First-principles data

With DFT (r2SCAN), we obtain for ordered Ta0.5Nb0.5N (Imm2) a V/N of 10.8 Å³/atom.
With DFT-PBEsol, we obtain for AlAuLa (P-6m2) a V/N of 23.4 Å³/atom.
Calculations on CdSiP2 (I-42d) (+1.5% biaxial strain in the (001) plane) with MACE-MPA-0 (machine-learned potential) yield a V/N of 22.1 Å³/atom.
Calculations on Ca2O3Zn (P-3m1) with rigid-ion Morse (force field) yield a V/N of 12.1 Å³/atom.
With PET-OMAD-S (machine-learned potential), we obtain for In2Sn7 (P-31m) a V/N of 26.1 Å³/atom.
With r2SCAN+rVV10, we obtain for AlPtRuTi (I-4m2) a V/N of 14.2 Å³/atom.
With TM, we obtain for B19 PtV (Pmma) (remark: doubtful: the cell isn't fully relaxed) a V/N of 13.9 Å³/atom. When PtV (P4/mmm) is measured, the volume is 14.08 Å³/atom (diffraction).
Calculations on LiH3N3C3Se3Cl (R3m) (at 8 GPa) with HSE06+D3 yield a V/N of 14.2 Å³/atom.
With DFT (r2SCAN), we obtain for Ga2O8SbTa (Cmmm) (at 3 gigapascals) a V/N of 10.7 Å³/atom.
With DFT (r2SCAN), we obtain for CoHfSi (Pnma) ((001) biaxial strain, ε = +1.2%) a V/N of 14.4 Å³/atom.
With rVV10, we obtain for SnClF3 (Cmcm) (at 3 GPa) a V/N of 16.5 Å³/atom.
With rVV10, we obtain for H4Si (I-43m) (remark: doubtful: two programs disagree under rVV10) a V/N of 12.3 Å³/atom.